Calculated properties

| Crystal | Symmetry | System | Theory | Theoretical band gap [eV] | expt. |
|---|---|---|---|---|---|
| orthorhombic AlIn$_2$Sb$_3$ | Imm2 | under uniaxial strain of +2% in the [100] direction, other dimensions fixed | hybrid DFT (HSE06) | 0.00 | - |
| orthorhombic Hf$_3$Rh | Cmcm | constrained to the Ti$_3$Rh lattice | hybrid DFT (HSE06) | 0.00 | - |
| cubic TiV$_4$W | F-43m | - | WC | 0.00 | - |
| monoclinic AgNCO | P2$_1$/m | pressurized to 4.5 GPa | HSE06+D3 | 4.57 | - |
| rhombohedral Ge$_3$Si$_4$C$_3$ | R3m | constrained to the Sn$_3$Si$_4$C$_3$ lattice | DFT (r2SCAN) | 0.00 | - |
| cubic InCr$_4$NiSe$_8$ | F-43m | uniaxial [001] strain of +1.5% | PBEsol+DMFT | 0.36 | - |
| tetragonal Cd$_5$S$_4$Se | I4/m | uniaxial [001] strain of -1% | hybrid DFT (HSE06) | 0.94 | - |
| Sn3Zn2Te5 | R-3m | at 2 GPa | DFT (LDA) | 0.00 | - |
| KYCoCl6 | P312 | - | DFT (r2SCAN) | 0.00 | - |
| monoclinic calcium thiosilicate | P2$_1$/m | - | DFT (PBEsol) | 2.25 | - |
| titanite-type CaGe2O5 | C2/c | +1.2% biaxial strain in the (100) plane | rMS-RPBEl | 2.87 | - |
| monoclinic CaSnCl$_4$ | C2/m | under biaxial strain of +3.6% in the (100) plane | hybrid DFT (HSE06) | 3.77 | - |
| tetragonal Ni$_2$GeSi | P4/nmm | - | DFT (LDA) | 0.00 | - |
| tetragonal yttrium phosphate | I4$_1$/amd | - | hybrid DFT (HSE06) | 0.00 | optical gap 8.55 eV (powder, 7 K, exciton peak in VUV luminescence excitation spectrum) |
| BaScO6I | P312 | - | LC-ωPBE | 9.74 | - |
| hexagonal NaSrSb | P6$_3$/mmc | - | SCAN+rVV10 | 0.22 | - |
| tetragonal Ga$_2$SnTe | I-42d | - | hybrid DFT (HSE06) | 0.61 | - |
| Li5CoSeO2 | P4/mmm, #123 | - | hybrid DFT (HSE06) | 1.78 | - |
| orthorhombic Y$_2$ScZn$_6$Al$_6$ | Fmmm | - | DFT (LDA) | 0.00 | - |
| orthorhombic In$_2$B$_2$As$_3$Bi | Fmm2 | - | DFT (PBEsol) | 0.00 | - |
| rhombohedral Cd$_3$Zn$_4$S$_5$Se$_2$ | R3m | constrained to the Mg$_3$Zn$_4$S$_5$Se$_2$ lattice | DFT (r2SCAN) | 1.26 | - |
| Sr3PbSn2O9 | P-3m1 | - | hybrid DFT (HSE06) | 1.99 | - |
| trigonal Hf$_3$PtS$_7$Se | P3m1 | - | DFT (LDA) | 0.26 | - |
| orthorhombic Ti$_2$PdAgGa$_4$ | Amm2 | - | DFT (PBEsol) | 0.00 | - |